Computed values

Q: What does PET-OMat-S (machine-learned potential) give for Fe2BiTiO6 [R3] (at p = 3 GPa) (remark: not the ground state)?
A: The volume is 11.9 Å³ per atom.

Task: estimate the PBEsol result for ordered ZnGa0.5In1.5O4 [R-3m] (biaxially strained by +2.4% in the (0001) plane).
Answer: volume 12.4 Å³ per atom

Q: What does PET-OMat-S (machine-learned potential) give for AuIrLi [Imma] (uniaxial strain ε = -1.2% along [100])?
A: The volume is 17.8 Å³ per atom.

Task: estimate the LDA result for Y2CdSe4 [Fd-3m] (at 1 GPa).
Answer: volume 26.6 Å³ per atom

Q: What does r²SCAN give for Nb5N6 [P63/mcm] (biaxially strained by +1% in the (11-20) plane)?
A: The volume is 11.3 Å³ per atom.
When unstrained Nb5N6 (P63/mcm) is measured, the volume is 11.02 Å³/atom (diffraction).

Task: estimate the PET-MAD-S 1.6 (machine-learned potential) result for Al2InP2Sb [P3m1].
Answer: volume 25.0 Å³ per atom

Q: What does WC give for ZrTi3N4 [C2/m] (-1.5% uniaxial strain along [001])?
A: The volume is 10.0 Å³ per atom.

Task: estimate the PBEsol result for Cu3Ir3V2 [P-4m2] (at p = 15 GPa).
Answer: volume 12.1 Å³ per atom

Task: estimate the rigid-ion Morse (force field) result for Ba2TiSnO6 [Fm-3m] (+0.8% biaxial strain in the (001) plane).
Answer: volume 13.5 Å³ per atom

Q: What does PBEsol give for alpha-quartz SiO2 [P3221] (at 6 GPa)?
A: The volume is 11.3 Å³ per atom.
When SiO2 (P3221) at ambient pressure is measured, the volume is 12.57 Å³/atom (diffraction).

Q: What does LDA give for fluorite-type ScH2 [Fm-3m]?
A: The volume is 8.5 Å³ per atom.
Experiment gives it a volume of 9.12 Å³/atom (diffraction).

Task: estimate the PBEsol+D3 result for 2H-SnS2 [P-3m1] (+2% uniaxial strain along [1-100]).
Answer: volume 22.0 Å³ per atom

Q: What does PBE give for HfTi5CN5 [Cm] (uniaxial strain ε = -1% along [100])?
A: The volume is 10.0 Å³ per atom.

Task: estimate the PBEsol result for NaCl-type BaSe.
Answer: volume 35.1 Å³ per atom
Experimentally, it has a volume of 35.94 Å³/atom (diffraction).

Task: estimate the PBEsol result for Te2MoO9 [Cmmm].
Answer: volume 14.6 Å³ per atom

Q: What does PET-OMat-S (machine-learned potential) give for CoRu5 [P-6m2]?
A: The volume is 13.3 Å³ per atom.

Q: What does SevenNet-0 (machine-learned potential) give for Ag [Fm-3m]?
A: The volume is 18.1 Å³ per atom.
Experiment gives it a volume of 16.87 Å³/atom (diffraction).

Task: estimate the PBEsol result for Sn4Cu4PdAu3 [Amm2].
Answer: volume 17.3 Å³ per atom

Q: What does rev-vdW-DF2 give for ordered SnS0.5Se1.5 [P3m1]?
A: The volume is 26.0 Å³ per atom.

Task: estimate the rev-vdW-DF2 result for S [P3221] (biaxially strained by -0.75% in the (0001) plane).
Answer: volume 23.1 Å³ per atom
In the lab, unstrained S (Fddd) shows a volume of 25.52 Å³/atom (diffraction).

Task: estimate the MACE-MPA-0 (machine-learned potential) result for Fe2Ni [C2/m] (-1% biaxial strain in the (001) plane).
Answer: volume 11.5 Å³ per atom

Q: What does rev-vdW-DF2 give for ordered SnS0.25Se0.25Te0.5 [P2/m] (biaxially strained by +1.5% in the (001) plane)?
A: The volume is 30.6 Å³ per atom.

Q: What does PBEsol give for ordered ZnS0.5Se0.5 [Pmn21]?
A: The volume is 20.7 Å³ per atom.

Task: estimate the PBEsol result for WMo3Si8 [C2/m] (-1.6% biaxial strain in the (001) plane).
Answer: volume 13.0 Å³ per atom